DFT results

With HSE, we obtain for V$_{Cu}$[0] in tetragonal Zn$_{3}$Cu$_{2}$Ag (P4/mmm, #123) (24-atom simulation cell, with respect to the elemental phases) (remark: doubtful: it includes the strain energy of another functional's geometry) an E$_{form}$ of 0.66 eV. With HSEsol, we obtain for H$_{i}$[0] in rhombohedral In$_{4}$Pd$_{3}$Pt (R-3m, #166) (cell size N$_{atoms}$ = 32) a DOS near E$_{F}$ (about ±0.4 eV) of 0.270 states/eV per atom. With WC, we obtain for hexagonal Ti$_{2}$Si (P-62m, #189) (remark: doubtful: it includes the strain energy of another functional's geometry) a ΔH$_{f}$ of -0.72 eV/atom. Calculations on a (10-10)-oriented surface of trigonal Hf$_{2}$N (P-3m1, #164) (thickness t = 8.3 Å) with GGA-PBEsol yield a specific surface energy of 2.79 J m-2. With HSE, we obtain for B$_{C}$ (site 5 of 6) in trigonal MoTa$_{3}$Si$_{2}$C$_{6}$ (P3m1, #156) (1 of 24 replaced) a DOS near E$_{F}$ (about ±0.4 eV) of 0.297 states/eV per atom. Calculations on a (11-20)-oriented surface of hexagonal AgPdZr (P6$_{3}$/mmc, #194) (thickness t = 7.1 Å) with PET-OMAD-S (machine-learned potential) yield a specific surface energy of 1.37 J m-2. With GGA-PBEsol, we obtain for Fe substituting for Al (site 4 of 4) in In2Al4N3P3 (P3m1) (1 in 12) (remark: doubtful) a ΔE$_{sub}$ of 1.75 eV. Calculations on orthorhombic GaCd$_{2}$AuO$_{4}$ (Aem2, #39) with GGA-PBEsol yield a DOS near E$_{F}$ (about ±0.4 eV) of 0.233 states/eV per atom. Calculations on a (10-10)-oriented surface of NiAs-type BaO (thickness t = 6.5 Å) with HISS yield a CBM depth below vacuum of 0.61 eV. In the lab, BaO (Fm-3m) shows an electron affinity of 0.57 eV (powder, quoted from Tsou and Hensley). Calculations on triclinic In$_{7}$GeN$_{6}$As$_{2}$ (P1, #1) (intermediate pair configuration) with r2SCAN+D3(BJ) (remark: doubtful) yield a DOS near E$_{F}$ (about ±0.4 eV) of 0.137 states/eV per atom and an E$_{int}$ of the pair (< 0 for attraction) of 0.117 eV. Calculations on a (0 0 1)-oriented surface of cubic Al$_{2}$Zr$_{3}$O (P4$_{1}$32, #213) (thickness t = 3.7 Å) with GGA-PBEsol yield a specific surface energy of 2.10 J m-2. With HSE, we obtain for Al$_{Pd}$ in orthorhombic Pd$_{2}$Ta (Immm, #71) (1 of 18 replaced) a DOS near E$_{F}$ (about ±0.4 eV) of 0.433 states/eV per atom. With rSCAN, we obtain for monoclinic Ti$_{3}$ZrB$_{2}$ (Cm, #8) a calculated bandgap of 0.00 eV. With MS-PBEl, we obtain for tetragonal Al$_{4}$NiIr$_{2}$Ru (P4mm, #99) a DOS near E$_{F}$ (about ±0.4 eV) of 0.245 states/eV per atom. With optPBE-vdW, we obtain for V$_{Ag}$[0] in monoclinic Ag$_{2}$Pt$_{7}$La$_{3}$ (C2/m, #12) (cell size N$_{atoms}$ = 36) a DOS near E$_{F}$ (about ±0.4 eV) of 0.543 states/eV per atom. Calculations on a neutral Y-on-Zn antisite (14-fold site) in MgY3Zn4 (R-3m) (32-atom cell, from the pure elements) with r²SCAN yield an E$_{form}$ of 1.91 eV. With HSE, we obtain for monoclinic Ag$_{2}$SrBaSb$_{2}$Se$_{6}$ (Pm, #6) a conduction-band effective mass of 0.26 mₑ. Calculations on orthorhombic Rh$_{3}$Lu$_{3}$LiNa$_{2}$Sb$_{3}$ (Imm2, #44) with HSE (remark: doubtful: it includes the strain energy of another functional's geometry) yield a ΔH$_{mix}$ relative to LiLuRhSb (F-43m) and NaLuRhSb (F-43m) of 5.080 meV per atom. With HISS, we obtain for a neutral O vacancy (3-fold site) in CuTi2O5 (C2/c) (32-atom cell) a calculated E$_{gap}$ (HOMO-LUMO) of 1.400 eV, a total spin magnetic moment of the cell of 0.000 μ_B and a maximum atom-resolved spin moment of 0.799 μ_B. Calculations on a (0 0 1)-oriented surface of orthorhombic In$_{2}$Mg$_{2}$Ca$_{3}$ (Immm, #71) (thickness t = 10.5 Å) with mBEEF (remark: doubtful: it includes the strain energy of another functional's geometry) yield a specific surface energy of 0.58 J m-2. With GGA-PBEsol, we obtain for the (010) surface of Sc2Mn2Ga2C (C2/m) (6.6 Å film) a net magnetization of 0.41 Bohr magnetons per atom. With HSE, we obtain for the (110) surface of Sc2ZrPd3 (P4/mmm) (6.8 Å film) (remark: doubtful: it includes the strain energy of another functional's geometry) a specific surface energy of 1.22 J m-2. With r²SCAN, we obtain for a (110) film of PtGe2 (about 11 Å thick) a DOS near E$_{F}$ (about ±0.2 eV) of 0.325 states/eV per atom. With GGA-PBEsol, we obtain for P$_{Se}$ in tetragonal TaNa$_{2}$RbSe$_{4}$ (I-42m, #121) (1 of 16 replaced) a mean dopant–nearest-neighbour distance of 2.335 Å. Calculations on a slab model of the (110) surface of ZnTa$_{8}$ (film thickness ~14 Å) with GGA-PBEsol yield a cell length a of 3.381 Å, a b of 13.57 Å, an average nearest-neighbor distance of 2.760 Å and a height difference Δz between the highest and lowest atoms of 11.18 Å. Calculations on a neutral Mg vacancy in Mg2Pt6B (Fm-3m) (36-atom cell, from the pure elements) with HSE (remark: doubtful: it includes the strain energy of another functional's geometry) yield an E$_{form}$ of 4.13 eV. With PBEsol+DMFT, we obtain for trigonal Zr$_{4}$Ti$_{3}$HfO$_{4}$ (P3m1, #156) a long-time d-shell moment in the paramagnet (maximum over sites) of 0.082 μ_B, a max. instantaneous d moment of 1.516 μ_B and a quasi-particle mass in units of the bare band mass of 1.116. Calculations on a neutral Sn-on-In antisite (site 1 of 2) in YIn2SnSe4 (P2/m) (32-atom cell, from the pure elements) with GGA-PBEsol yield an E$_{form}$ of -0.20 eV. With r²SCAN, we obtain for Lu$_{Cd}$ in wurtzite CdS (P6$_{3}$mc, #186) (1 of 18 replaced) a cell length a of 4.185 Å, a cell parameter along the c axis of 6.810 Å, an average nearest-neighbor distance at the 4-coordinate dopant site of 2.555 Å and a relative variation of the volume per atom of 1.662 %. With HSE, we obtain for a slab model of the (11-20) surface of BeRb$_{4}$P$_{2}$ (film thickness ~9 Å, plane indexed on the ordered lattice) a calculated bandgap of 0.78 eV. Calculations on Sb$_{i}$[0] in hexagonal Sc$_{4}$C$_{2}$SbP (P-6m2, #187) (32-atom simulation cell, with respect to the elemental phases) with r2SCAN+SOC yield an E$_{form}$ of 1.73 eV. Calculations on HfTiS2 (Imm2) with r²SCAN yield an atomic volume of 16.1 Å³ per atom.